Calculated properties

| Crystal | Symmetry | Case | Method | Volume [Å³/atom] | experiment |
|---|---|---|---|---|---|
| face-centered cubic niobium | - | - | LDA | 17.8 | Nb (Im-3m): volume 18.07 Å³/atom (diffraction) |
| orthorhombic NbTiSi$_4$ | No. 22 | - | PBE | 14.5 | - |
| trigonal TaSi$_4$C$_5$ | No. 156 | - | PBEsol | 11.1 | - |
| Ti2Si3C3Sn2 | R3m | - | MACE-MPA-0 (machine-learned potential) | 15.6 | - |
| hexagonal Co$_2$Cu$_2$InGa | No. 187 | - | PBE | 13.5 | - |
| hcp iron | - | - | PBE | 10.2 | Fe (Im-3m): volume 11.78 Å³/atom (298 K, diffraction) |
| Cu2CaSnSe4 | I-42m | - | PBEsol | 25.3 | - |
| rhombohedral CuZnSn$_2$O$_6$ | No. 146 | - | PBEsol | 11.3 | - |
| tetragonal Fe$_6$PtPd$_5$ | No. 123 | -0.8% uniaxial strain along [100] | MACE-MPA-0 (machine-learned potential) | 14.0 | - |
| orthorhombic HfPdTi | No. 62 | at 10 GPa | PBE | 17.3 | - |
| orthorhombic Hf$_4$CN$_3$ | No. 65 | -0.5% biaxial strain in the (001) plane | PBE | 11.9 | - |
| Tl3AsSe2S | Cm | at 8 GPa | PBEsol | 22.6 | - |
| orthorhombic Sn$_2$SSe | No. 31 | - | rev-vdW-DF2 | 25.9 | - |
| cubic K$_2$AgSbBr$_6$ | No. 225 | at 2 GPa | SevenNet-l3i5 (machine-learned potential) | 33.1 | - |
| alpha-lithium aluminate | - | +1% biaxial strain in the (0001) plane | PBE+D3(BJ) | 8.1 | unstrained LiAlO2 (P41212): volume 10.43 Å³/atom (345 K, diffraction) |
| AlB5N3As3 | Cm | - | PET-OMAD-S (machine-learned potential) | 10.4 | - |
| cubic germanium telluride | - | - | PBE | 27.0 | volume 27.16 Å³/atom (diffraction) |
| trigonal Ga$_3$B$_3$N$_5$P | No. 156 | - | r²SCAN+rVV10 | 9.8 | - |
| monoclinic germanium carbide | No. 8 | - | GFN1-xTB (tight binding) | 12.7 | - |
| HfO₆RuSr₂ | I4/m, tetragonal | - | WC | 12.7 | - |
| TaSnS2 | P63/mmc | -1% biaxial strain in the (0001) plane | PBEsol | 20.0 | unstrained TaSnS2 (P63/mmc): volume 20.49 Å³/atom (diffraction) |
| orthorhombic W$_2$IrCo$_2$B$_5$ | No. 44 | - | PBE | 10.1 | - |
| Sn4ZnS5 | I4/mmm | at 1.5 GPa | r²SCAN+rVV10 | 23.1 | - |
| orthorhombic Co$_3$IrSi$_8$ | No. 65 | at 4 GPa | CHGNet 0.3.0 (machine-learned potential) | 13.1 | - |